Calculated properties

compound & symmetry & case & functional & remark & result & lab value \\
\hline
AlBN$_2$ & Pmmn, no. 59 & at a pressure of 4 GPa & rev-vdW-DF2 & - & lowest optical phonon at the zone centre (negative if imaginary) -373.5 cm⁻¹ & - \\
CoGe$_3$SnZr$_2$ & Cmcm, no. 63 & - & DFT (PBE) & - & largest spin moment on one atom 0.000 μB & - \\
gadolinium oxysulfide & P-3m1, no. 164 & same cell size and shape as Lu$_2$O$_2$S & LAK & - & magnetic moment 2.80 μB per atom & - \\
AlAuTe$_2$ & P3m1, no. 156 & -3.6% (0001) biaxial strain, out-of-plane dimension fixed & r²SCAN+D3(BJ) & - & density of states within about 0.2 eV of the Fermi level 0.236 states/eV per atom; mean Fermi velocity 3.486 10⁵ m/s & - \\
ThTi2O6 & C2/m & +3% uniaxial strain along [001] & LAK & doubtful & electron effective mass 2.02 electron masses & - \\
C$_4$HfSi$_3$ & P-4m2, no. 115 & - & MACE-MPA-0 (machine-learned potential) & without LO-TO splitting & highest zone-center phonon 746 cm⁻¹ & - \\
GaGe$_2$Sb$_3$Se$_4$Te$_4$ & Cm, no. 8 & - & DFT (PBEsol) & - & density 6.066 g/cm³; mean distance to the nearest neighbour 2.693 Å; lattice constant a 12.55 Å; lattice constant b 5.709 Å; lattice constant c 11.96 Å; β of the conventional cell 116.0 ° & - \\
rubidium cadmium bromide & P6$_3$mc, no. 186 & - & DFT (r2SCAN) & - & formation energy -1.55 eV per atom & RbCdBr3 (Pnma): formation enthalpy = -727 kJ/mol, or -1.507 eV per atom (by solution calorimetry) \\
CoK$_2$NiO$_4$ & P-3m1, no. 164 & - & DFT (PBEsol) & - & magnetic moment 0.13 μB per atom & - \\
AlB2-type scandium diboride & P6/mmm, no. 191 & - & rev-vdW-DF2 & - & bulk modulus 192 GPa & bulk modulus = 196 GPa (powder, high-pressure X-ray diffraction) \\
ordered AlAs$_{0.5}$Sb$_{0.5}$ & P-4m2, no. 115 & same cell size and shape as Ga$_2$AsSb & hybrid DFT (HSE06) & - & calculated band gap 1.31 eV & - \\
rock-salt zinc oxide & Fm-3m, no. 225 & - & PBE0@PBE & doubtful: the step to a band edge, which was taken from another method's bands, may not hold here & calculated band gap 3.14 eV & ZnO (phase not stated): band gap = 3.37 eV (bulk literature value) \\
OSSn$_2$ & - & 2D slab, in-plane ε$_{xx}$ = ε$_{yy}$ = -2% & DFT (PBEsol) & - & calculated band gap 1.29 eV & - \\
SnWO5 & I4mm & - & DFT (PBE) & doubtful & electron effective mass 1.47 electron masses & - \\
Ag$_5$CuSn$_2$ & P2$_1$/m, no. 11 & under uniaxial strain of -1.2% in the [001] direction & DFT (r2SCAN) & - & calculated band gap 0.00 eV & - \\
CdO$_2$Sn & P4/nmm, no. 129 & - & DFT (LDA) & - & formation energy -1.28 eV per atom & - \\
SeSnTe & P3m1, no. 156 & same cell size and shape as ZrSeTe & PBE+D3(BJ) & - & mean distance to the nearest neighbour 2.807 Å; mean distance from the Sn site to its 6 nearest neighbours 2.843 Å & - \\
MgMn4O8 & R-3m & - & DFT (PBEsol) & - & lattice constant a 5.588 Å; lattice constant c 14.89 Å; density 4.604 g/cm³; mean distance to the nearest neighbour 1.922 Å & - \\
CuMg$_2$ & P6$_2$22, no. 180 & - & MACE-MPA-0 (machine-learned potential) & - & volume 18.3 Å³ per atom & CuMg2 (Fddd): volume = 18.22 Å³/atom (diffraction) \\
ordered SrHf$_{0.5}$Ti$_{0.5}$O$_3$ & P4/mmm, no. 123 & at a pressure of 3 GPa & DFT (r2SCAN) & - & change in volume -1.578 % & - \\
ordered Mg$_{0.5}$Hg$_{0.5}$S & R3m, no. 160 & under uniaxial strain of -2.4% in the [11-20] direction & PBE+D3 & - & lowest optical phonon at the zone centre (negative if imaginary) 47.23 cm⁻¹ & - \\
PdPtS$_2$Te$_2$ & Pm, no. 6 & -1.6% equibiaxial strain in (001) & r²SCAN+D3(BJ) & - & density of states within about 0.2 eV of the Fermi level 0.127 states/eV per atom; energy relative to the unstrained cell 0.581 meV/atom; mean in-plane stress, positive in tension -0.779 GPa & - \\
SSeTi & - & 2D slab & PET-MAD-S 1.6 (machine-learned potential) & - & mean in-plane Young's modulus of the sheet 53.17 N/m & - \\
rutile titanium dioxide & P4$_2$/mnm, no. 136 & - & DFT (PBEsol) & - & volume 10.4 Å³ per atom & volume = 10.39 Å³/atom (diffraction) \\
defect pyrochlore CsO$_6$W$_2$ & - & +2% equibiaxial strain in (001) & DFT (PBEsol) & - & energy relative to the unstrained cell 8.781 meV/atom; mean in-plane stress, positive in tension 4.663 GPa & - \\
HfNbNO3 & P21 & - & hybrid DFT (HSE06) & - & calculated smallest direct gap 3.855 eV & - \\
Co$_3$NiSi$_8$ & Pm-3m, no. 221 & - & GFN1-xTB (tight binding) & - & volume 13.9 Å³ per atom & - \\
H$_2$NiO$_2$ & P3m1, no. 156 & - & CHGNet 0.3.0 (machine-learned potential) & not the ground state; doubtful: it includes the strain energy of another functional's geometry & energy relative to the P-3m1 structure 175.8 meV/atom & - \\
WPI & P-6m2 & - & DFT (LDA) & - & density of states within about 0.2 eV of the Fermi level 0.550 states/eV per atom & - \\
CuOsZr$_2$ & P4/mmm, no. 123 & under uniaxial strain of -1.6% in the [110] direction & DFT (PBE) & doubtful: the differences between the cells may be largely numerical noise or rounding & density of states within about 0.2 eV of the Fermi level 0.802 states/eV per atom; mean Fermi velocity 3.235 10⁵ m/s & - \\
gray selenium (Se) & - & -2.4% equibiaxial strain in (10-10) & PBE+D3 & - & energy relative to the unstrained cell 5.458 meV/atom; mean in-plane stress, positive in tension -1.407 GPa & - \\
InGaSe2 & - & sheet & DFT (r2SCAN) & - & lowest optical phonon at the zone centre (negative if imaginary) 47.68 cm⁻¹ & - \\